## CaCrF6 in R-3
DFT (PBEsol) results
bulk modulus B: 7 GPa

## carbon diselenide in Pa-3
rev-vdW-DF2 results
bulk modulus B: 54 GPa

## La4Al3In in C2/m
r2SCAN meta-GGA results
bulk modulus B: 54 GPa

## Sc4SiSe3 in Cmmm
r2SCAN meta-GGA results
bulk modulus B: 83 GPa

## zirconium disilicide in P6_222
r2SCAN meta-GGA results
bulk modulus B: 136 GPa

## Ti4InN3 in P6_3/mmc
DFT (PBEsol) results
bulk modulus B: 203 GPa

## In2Al2PSb3 in P-4m2
DFT (PBEsol) results
bulk modulus B: 53 GPa

## niobium phosphide in I4_1md
rev-vdW-DF2 results
bulk modulus B: 189 GPa
measured: bulk modulus = 207 GPa (synchrotron XRD in a diamond anvil cell)

## In2SnTe in I-42d
SevenNet-l3i5 (machine-learned potential) results
bulk modulus B: 31 GPa

## TiBi2AlO6 in R3
r2SCAN meta-GGA results
bulk modulus B: 115 GPa

## Sc5Ru4In in P4/mmm
HSE06 hybrid DFT results
bulk modulus B: 123 GPa

## Hf3NbC2Si2 in P-3m1, P-3m1 order with 17% unlike pairs
PET-MAD-S 1.6 (machine-learned potential) results
bulk modulus B: 160 GPa